A neutral Zn vacancy defect (site 1 of 2) in MgSnZn2O4 [Cm, monoclinic] (32-atom cell) was studied in HLE16, where its computed maximum bandgap in the neighbourhood of the Fermi energy equals 1.256 eV and its computed energy gap between occupied and unoccupied states equals 1.256 eV. I-site Cl (site 2 of 2) in a sheet of Bi2SSeI2 (1 in 12) was studied in HISS, where its computed maximum bandgap in the neighbourhood of the Fermi energy equals 2.435 eV and its computed energy gap between occupied and unoccupied states equals 2.435 eV. Within B3LYP, Zn-site Cd in SrZnOTe [P21, monoclinic] (1 in 8) is found to have a computed maximum bandgap in the neighbourhood of the Fermi energy of 3.005 eV and a computed energy gap between occupied and unoccupied states of 3.005 eV. A neutral O interstitial in In3Ga2Sb5 [Cm] (30-atom cell) was studied in r2SCANh, where its computed maximum bandgap in the neighbourhood of the Fermi energy equals 0.598 eV and its computed energy gap between occupied and unoccupied states equals 0.598 eV. Li4Cl3Br [Pm-3m] was studied in LDA, where its computed maximum bandgap in the neighbourhood of the Fermi energy equals 5.648 eV and its computed energy gap between occupied and unoccupied states equals 5.648 eV. Within PBEsol, HfGeSiN4 [I212121] is found to have a computed maximum bandgap in the neighbourhood of the Fermi energy of 2.687 eV and a computed energy gap between occupied and unoccupied states of 2.687 eV. Within r2SCAN+D3(BJ)-ATM, Mg substituting for Zn in Sr2ZnSi2O7 [P-421m] (1 in 4) is found to have a computed maximum bandgap in the neighbourhood of the Fermi energy of 4.751 eV and a computed energy gap between occupied and unoccupied states of 4.751 eV. Sr-site Ba in strontium selenate [P21/c, monoclinic] (1 in 4) was studied in PBEsol, where its computed maximum bandgap in the neighbourhood of the Fermi energy equals 3.786 eV and its computed energy gap between occupied and unoccupied states equals 3.786 eV. Cu-site Cr (site 1 of 2) in monoclinic Cu2SiS3 (25% Cr) was studied in TPSSh, where its computed maximum bandgap in the neighbourhood of the Fermi energy equals 1.065 eV, its computed energy gap between occupied and unoccupied states equals 1.065 eV, its net spin magnetisation per cell equals 5 Bohr magnetons and its maximum atom-resolved spin moment equals 4.101 Bohr magnetons. Measurements on undoped Cu2SiS3 (Cc) find a band gap of 2.56 eV (powder). InGa3PSb3 [Amm2, orthorhombic] was studied in HSE06, where its computed maximum bandgap in the neighbourhood of the Fermi energy equals 0.594 eV and its computed energy gap between occupied and unoccupied states equals 0.594 eV. A neutral Al vacancy defect (site 1 of 5) in InAl7PAs7 [Cm, monoclinic] (32-atom cell) was studied in PBEsol, where its computed maximum bandgap in the neighbourhood of the Fermi energy equals 0.913 eV and its computed energy gap between occupied and unoccupied states equals 0.000 eV. Within HSE06, Se-site As in stannite copper cadmium tin selenide (1 in 16) is found to have a computed maximum bandgap in the neighbourhood of the Fermi energy of 0.393 eV and a computed energy gap between occupied and unoccupied states of 0.000 eV. Experimentally, undoped Cu2CdSnSe4 (I-42m) has a band gap of 0.96 eV.